DFT results

crystal, symmetry, case, functional, remark, ΔH_f [eV atom⁻¹], experimental value
HfIrSi, #62, -, vdW-DF3-opt2, doubtful: it includes the strain energy of another functional's geometry, -1.08, -
Ba4CuAuAs2, #129, "SL with (m, n) = (2, 2)", HSE06, -, -0.88, -
HfTiCr4, F-43m, 1 + 1 superlattice, optB88-vdW, -, -0.10, -
In4AlBP2Bi4, #21, "SL with (m, n) = (2, 2)", vdW-DF-cx, doubtful: it includes the strain energy of another functional's geometry, 0.19, -
AlB2-type VB2, P6/mmm, -, PBEsol, -, -0.80, formation enthalpy = -48.7 kcal/mol (298 K)
ordered SrYAgSe0.5S0.5Te2, #38, -, MACE-MPA-0 (machine-learned potential), -, -1.34, -
HfTiO, #13, "SL with (m, n) = (2, 2)", PBEsol, -, -1.83, -
HfTiC, R3m, 1 + 1 superlattice, MS-PBEl, doubtful: it includes the strain energy of another functional's geometry, -0.68, -
CoPt2Al2, #44, -, PET-OMat-S (machine-learned potential), -, -0.52, -
Ca2PdIrIn, #59, "SL with (m, n) = (2, 2)", SOGGA11, doubtful: it includes the strain energy of another functional's geometry, -0.54, -
MoCoRhGa, #123, "SL with (m, n) = (2, 2)", PET-OMat-S (machine-learned potential), -, -0.19, -
Ba2BiSbO6, Cm, 2 + 2 superlattice, SevenNet-0 (machine-learned potential), -, -2.04, -
Sr2HgSn, #123, -, PET-MAD-S 1.6 (machine-learned potential), -, -0.74, -
TaWAs2, #14, "SL with (m, n) = (2, 2)", HSE06, -, -0.34, -
TaNi3Al2, #123, -, r²SCAN-L, doubtful: it includes the strain energy of another functional's geometry, -0.50, -
YSiGe, #119, "SL with (m, n) = (1, 1)", mBEEF, doubtful: it includes the strain energy of another functional's geometry, -0.49, -
CaAu2Sn2, #12, -, r2SCAN, -, -0.50, -
CrFeCoRu, #25, "SL with (m, n) = (2, 2)", PBEsol, doubtful, 0.06, -
ordered NiZr0.5Ti0.5, #6, "SL with (m, n) = (3, 3)", optB88-vdW, doubtful: it includes the strain energy of another functional's geometry, -0.44, -
cubic CaSiO3 perovskite, Pm-3m, -, MACE-MPA-0 (machine-learned potential), -, -2.94, "CaSiO3 (wollastonite, P-1): formation enthalpy = -390.6 kcal/mol (298 K)"
TiMn2B, #63, -, MACE-MPA-0 (machine-learned potential), -, -0.54, -
TiNbC, #164, "SL with (m, n) = (4, 4)", PBEsol+D3(BJ)-ATM, -, -0.59, -
ordered Mg0.75Zn0.25Se0.5Te0.5, #25, -, PET-MAD-S 1.6 (machine-learned potential), -, -1.11, -
ordered PtGeTe0.5Se0.5, #4, "SL with (m, n) = (4, 4)", PET-MAD-S 1.6 (machine-learned potential), -, -0.54, -
CrFeIr6, #51, "SL with (m, n) = (2, 2)", SCAN, not the ground state; doubtful: it includes the strain energy of another functional's geometry, -0.22, -
CdPbAsP, #81, "SL with (m, n) = (2, 2)", HSE06, doubtful: it includes the strain energy of another functional's geometry, 0.01, -
KAuCl4, #15, -, PET-OMAD-S+D3(BJ) (machine-learned potential), -, -1.02, KAuCl4 (P21/c): formation enthalpy = -609 kJ/mol (isoperibol solution calorimetry)
Cu2Zn2Ge, #164, -, RPA@r²SCAN, -, 0.00, -
CdY3Al2, #123, -, PET-OMat-S (machine-learned potential), -, -0.41, -
HgCdSTe, R3m, -, LDA, -, -0.30, -
Hf2CdC, #63, -, SOGGA, doubtful: it includes the strain energy of another functional's geometry, -0.64, -
Ni3Pd3Cd2, #187, "SL with (m, n) = (1, 1)", PBEsol, -, -0.02, -